Calculated properties

We ran SCAN on Ag2CuF4 (space group Cmce, No. 64) and found that its largest local spin magnetic moment μ_spin is 0.741 μ_B.

When Cu2CoI4 (space group Fmm2) is calculated with GGA-PBEsol, the largest local spin magnetic moment μ_spin is 2.055 μ_B.

When ordered MnIn0.5Al0.5 (space group P4/mmm, No. 123) is calculated with HSE (remark: doubtful: the cells may differ in a second way, such as a distortion that only some of them made, so their differences needn't come from the stated change), the largest local spin magnetic moment μ_spin is 3.691 μ_B.

We ran HSE06+D3(BJ) on Hf2VSe4Te2 (space group C2/m, No. 12) and found that its largest local spin magnetic moment μ_spin is 1.833 μ_B.

When Sr2VNbO6 (space group C2/m, No. 12) (opposite spins on successive (010) layers) is calculated with GGA-PBEsol (remark: doubtful), the largest local spin magnetic moment μ_spin is 0.820 μ_B.

In the lab, Ba2IrO4 (I4/mmm) shows an ordered moment of 0.34 μB (for Ir, muon spin rotation). When Ba2IrO4 (space group P4/mmm, No. 123) is calculated with HSE (remark: doubtful: differences from other cells or methods may come from unequal k-meshes, smearings or other settings), the largest local spin magnetic moment μ_spin is 1.278 μ_B.

We ran HSE on CaMn2NP (space group Cmcm) and found that its largest local spin magnetic moment μ_spin is 2.845 μ_B.

We ran HSE on GdBi2O4Cl (space group P4/mmm) and found that its largest local spin magnetic moment μ_spin is 6.902 μ_B.

When MnHgF2 (space group C2/m) (+1% biaxial strain in the (001) plane) is calculated with HSE, the largest local spin magnetic moment μ_spin is 4.647 μ_B.

We ran HSE on VMo2TaSe8 (space group P3m1, No. 156) (+0.75% [11-20] uniaxial strain) and found that its largest local spin magnetic moment μ_spin is 1.327 μ_B.

We ran GGA-PBEsol on FeMn6Pd (space group Pmm2, No. 25) (remark: doubtful) and found that its largest local spin magnetic moment μ_spin is 0.978 μ_B.

We ran SCAN+rVV10 on DySH (space group P-6m2, No. 187) and found that its largest local spin magnetic moment μ_spin is 4.932 μ_B.